r²SCAN predicts that B2 NiMn has a net magnetization of 2.39 μB/atom.

GGA-PBE predicts that ZrNbN2 (P-6m2) (+3% [11-20] uniaxial strain) (remark: without LO-TO splitting) has a top zone-centre optical mode of 620 cm^-1.

LDA gives CrZrN2 (P4/mmm) (remark: doubtful: it includes the strain energy of another functional's geometry) a formation enthalpy of -1.29 eV/atom.

r²SCAN predicts that SiGe5N8 (Pm) (biaxial ε∥ = -0.75%, (001) plane) (remark: doubtful) has a harmonic average of the effective mass of holes over crystal directions of 4.540 mₑ.

r²SCAN predicts that ZrSiN2O (Cc) (remark: doubtful) has a harmonic average of the effective mass of holes over crystal directions of 2.027 mₑ.

Experimentally, unstrained SiO2 (P3221) has a volume of 12.56 Å³/atom (diffraction). Tersoff (force field) gives SiO2 (silicon(IV) oxide) (I-4) (biaxial ε∥ = +0.75%, (110) plane) a V/N of 16.9 A^3/atom.

GGA-PBEsol gives YZn5 (P6/mmm) a formation enthalpy of -0.31 eV/atom.

LDA predicts that CuPt-ordered InGaSb2 (R3m) has a V/N of 30.8 A^3/atom.

GGA-PBE predicts that Ca2HfZrO6 (Fm-3m) has a calculated minimum direct band gap of 3.490 eV.

r²SCAN gives ferroelectric lithium metatantalate (R3c) (-0.75% [11-20] uniaxial strain) a harmonic average of the effective mass of holes over crystal directions of 2.043 mₑ, an elastic strain energy of 0.391 meV/atom and a longitudinal stress in uniaxial tension (+) or compression (−) of -1.593 GPa.

LDA predicts that Sn2SSe2Te (P3m1) has an electronic DOS in a window of about ±0.2 eV centered on the Fermi energy of 0.476 states/eV per atom.

PET-MAD-S 1.6 (machine-learned potential) gives YSc2N3 (P-3m1) a V/N of 12.4 A^3/atom.